Computed values

Within HISS, FeSi (space group Pm-3m, No. 221) (+1% biaxial strain in the (001) plane) is found to have a density of states within about 0.2 eV of the Fermi level of 0.044 states/eV per atom, an energy relative to the unstrained cell of 4.160 meV/atom and a mean in-plane stress, positive in tension of 6.849 GPa.
Within DFT (r2SCAN), Pd5Al (space group C2/m, No. 12) (on the lattice of Pd5Sn) is found to have a density of states within about 0.2 eV of the Fermi level of 0.789 states/eV per atom.
SnReS2Se2 (space group P-6m2) was studied in r2SCAN+rVV10, where its density of states within about 0.2 eV of the Fermi level equals 0.405 states/eV per atom.
ScHf2N3 (space group P-3m1) was studied in SOGGA, where its density of states within about 0.2 eV of the Fermi level equals 0.243 states/eV per atom.
TiRh7 (space group Fm-3m, No. 225) was studied in DFT (PBEsol), where its density of states within about 0.2 eV of the Fermi level equals 0.854 states/eV per atom.
LiCuH (space group P4/mmm) was studied in DFT (PBEsol), where its density of states within about 0.2 eV of the Fermi level equals 0.231 states/eV per atom, its mean Fermi velocity equals 8.223 10⁵ m/s, its shear modulus (Hill average) equals 33.33 GPa, its Young's modulus (Hill average) equals 86.27 GPa, its elastic constant C11 equals 144.6 GPa and its elastic constant C12 equals 81.44 GPa.
Within r2SCAN+SOC, full-Heusler ScPd2Sn is found to have a density of states within about 0.2 eV of the Fermi level of 0.448 states/eV per atom and a mean Fermi velocity of 5.223 10⁵ m/s.
As measured, unstrained SrMnGe (P4/nmm) has an ordered moment of 3.29 μB (for Mn, at a low temperature, by neutron diffraction). SrMnGe (space group P4/nmm, No. 129) (+2% uniaxial strain along [001], other dimensions held) was studied in AM05, where its density of states within about 0.2 eV of the Fermi level equals 0.645 states/eV per atom, its spin polarisation near the Fermi level equals -34.77 % and its largest spin moment on one atom equals 2.257 μB.